DFT (r2SCAN) run on Mg3ZnO4 [P3m1] finished: volume = 11.8 Å³ per atom
DFT-PBEsol run on HfTi3O8 [C222] finished: volume = 12.0 Å³ per atom
EAM (force field) run on TiCo2 [P63/mmc] finished: volume = 13.1 Å³ per atom [lab value: TiCo2 (Fd-3m): volume = 12.55 Å³/atom (diffraction)]
DFT-PBEsol run on Au2PdSn2Sb [P-4m2] finished: volume = 22.7 Å³ per atom
DFT (r2SCAN) run on Ti2TaPd3Ge3 [Amm2] finished: volume = 15.6 Å³ per atom
DFT-PBEsol run on FeRhNiAl [Pmmm] finished: volume = 12.3 Å³ per atom
DFT-PBE run on cubic PbMoO3, at 6 GPa finished: volume = 12.6 Å³ per atom
PET-MAD-S 1.6 (machine-learned potential) run on 18R-ZnS, +1% [0001] uniaxial strain finished: volume = 19.7 Å³ per atom [lab value: unstrained ZnS (8-layer polytype, P63mc): volume = 19.71 Å³/atom (diffraction)]
PET-MAD-S 1.6 (machine-learned potential) run on GaAl3B2P6 [Cm], -3% biaxial strain in the (100) plane finished: volume = 16.6 Å³ per atom
DFT-PBE run on SiGe [Pm], -1.6% [010] uniaxial strain finished: volume = 21.8 Å³ per atom
PET-OMAD-S (machine-learned potential) run on Li5PS4Cl2 [Amm2] finished: volume = 18.1 Å³ per atom
BLYP+D3 run on Mg2Zn2S3Se [P3m1] finished: volume = 22.3 Å³ per atom
DFT-PBE run on B20 MnSi [P213] finished: volume = 11.5 Å³ per atom [lab value: volume = 11.84 Å³/atom (diffraction)]
EAM (force field) run on NiAgAl3 [P3m1], +1.2% biaxial strain in the (0001) plane (remark: doubtful: it relaxed to a cell whose proportions differ from the given one's by over 8%) finished: volume = 17.4 Å³ per atom
PET-MAD-S 1.6 (machine-learned potential) run on Ti3W4 [Fmmm], -1.6% [001] uniaxial strain finished: volume = 16.2 Å³ per atom
RPBE run on WHf3O8 [Cmmm] finished: volume = 12.7 Å³ per atom